Computed values

According to revTPSS, paraelectric NbLiO3 has a theoretical lowest direct band-gap energy E_dir of 2.678 eV. In the lab, NbLiO3 (R3c) shows a smallest direct gap of 4.12 eV (optical absorption). According to MACE-MPA-0 (machine-learned potential), B2NP in P3m1 has a ΔE_f of -0.29 eV per atom. At the PET-OMAD-S (machine-learned potential) level, PbSiBi2 in R3m (remark: doubtful: it includes the strain energy of another functional's geometry) shows a ΔE_f of 0.35 eV per atom. At the PBEsol level, TiAl in P4/nmm (-1.5% uniaxial strain along [100]) shows a lowest optical phonon frequency at Γ (imaginary shown as negative) of 94.91 1/cm. According to r2SCAN, CsCl-type LaZn in Pm-3m has a ΔE_f of -0.33 eV per atom. Measurements on it find a formation enthalpy of -59.99 kJ/mol, or -0.3109 eV/atom (powder, 298 K, solution calorimetry in liquid tin). At the PBEsol level, Cs2Pb2Cl3I3 in P-4m2 shows a ΔE_f of -1.47 eV per atom. According to PBEsol, Sn4AuPdSb4 in C222 (-1.2% uniaxial strain parallel to [010]) (remark: doubtful) has a DOS within ~0.2 eV of E_F of 0.463 states/eV per atom and a strain-induced change in total energy of 0.829 meV per atom. According to r2SCAN, Cr2TaNbO8 in Amm2 has a net magnetization of 0.00 Bohr magnetons per atom. At the EAM (force field) level, FePt2Ni in Pmmm shows a Hill-averaged shear modulus G_H of 55.09 GPa, a Young's modulus E in the Hill approximation of 152.1 GPa, a Voigt-Reuss-Hill Poisson ratio ν_VRH of 0.380, a polycrystalline longitudinal sound velocity of 4.162 km s⁻¹, a transverse sound velocity v_t of the polycrystalline aggregate of 1.829 km s⁻¹ and a Debye temperature derived from elastic moduli of 263.3 K. According to PBE+D4, CaO2 in I4/mmm (remark: doubtful) has a harmonic mean of the directional hole effective masses of 1.998 m0. According to MACE-MPA-0 (machine-learned potential), FeCdO2 in P4/mmm (under 1.5 GPa) has an average volume per atom of 12.5 Å3/atom. At the r2SCAN level, eitelite MgNa2C2O6 (under 2.5 GPa) shows a CBM effective mass of 1.23 m0. According to PET-OMat-S (machine-learned potential), rutile MoO2 in P42/mnm (at 5 GPa, started as Pnnm) has an average volume per atom of 11.7 Å3/atom. Experimentally, MoO2 (P42/mnm) at ambient pressure has a volume of 11.02 Å³/atom (diffraction). According to MACE-MPA-0 (machine-learned potential), ZrGeSi2Se8 in I-4 (remark: without LO-TO splitting) has an ω_max(Γ) of 279 1/cm. According to PET-OMat-S+D3(BJ) (machine-learned potential), AgSbSe2 in P3m1 (under 2 GPa) has an average volume per atom of 28.0 Å3/atom. According to LDA, NiMoP2 in P63/mmc (+1.2% uniaxial strain along [0001]) has a DOS within ~0.2 eV of E_F of 0.289 states/eV per atom, a strain-induced change in total energy of 1.685 meV per atom and a uniaxial stress (tension positive) of 3.235 GPa. According to MACE-MPA-0 (machine-learned potential), SrNa2GeS4 in I-42m (-1.5% uniaxial strain parallel to [001]) has an average volume per atom of 24.2 Å3/atom. Measurements on unstrained SrNa2GeS4 (R3c) find a volume of 23.15 Å³/atom (296 K, diffraction). According to MACE-MPA-0+D3(BJ) (machine-learned potential), AlYLa2O6 in P3m1 has an average volume per atom of 13.7 Å3/atom. At the PBE level, TiZrHf3N5 in Imm2 shows a lattice constant a of 3.179 Å, a unit-cell edge length b of 4.503 Å, a unit-cell parameter c of 15.93 Å, a density ρ of 10.85 g/cm^3, an average nearest-neighbor distance ⟨d_NN⟩ of 2.227 Å and a shortest bond length from Ti to its first coordination sphere of 2.186 Å. At the PBEsol+U level, YScO3 in Pm-3m shows a theoretical lowest direct band-gap energy E_dir of 2.320 eV. According to HSE06@PBE, CaCsBr3 in P63/mmc has a theoretical lowest direct band-gap energy E_dir of 5.426 eV. At the PET-OMAD-S (machine-learned potential) level, GaInNAs in P3m1 shows an average volume per atom of 18.7 Å3/atom. According to rVV10, ordered MoS1.5Te0.5 in P3m1 (+1% uniaxial strain parallel to [11-20]) has a strain averaged over the two transverse directions of -0.215 %. According to MACE-MPA-0+D3(BJ) (machine-learned potential), Ga3InSe2S2 in P3m1 (biaxial ε_∥ = +1.2%, (10-10) plane) has a strain-induced change in total energy of 1.589 meV per atom and an average in-plane stress (tensile positive) of 0.832 GPa.